Calculated properties

According to HSE06 hybrid DFT, A15 Ti3Ir (Pm-3n) (+1.5% uniaxial strain along [110]) has a calculated bandgap of 0.0 eV. Experimentally, unstrained Ti3Ir (Pm-3n) has a band gap of 0 eV (a metal, no gap).
According to DFT (PBEsol), α-Zn₂V₂O₇ (C2/c, No. 15) (under 1.5 GPa) has a calculated bandgap of 2.3 eV.
At the HSE06 hybrid DFT level, Cs₂KMoCl₆ (Fm3̄m, No. 225) shows a calculated bandgap of 3.7 eV.
At the HSE06 hybrid DFT level, CaV₂O₆ (P4/mmm, No. 123) shows a calculated bandgap of 1.0 eV.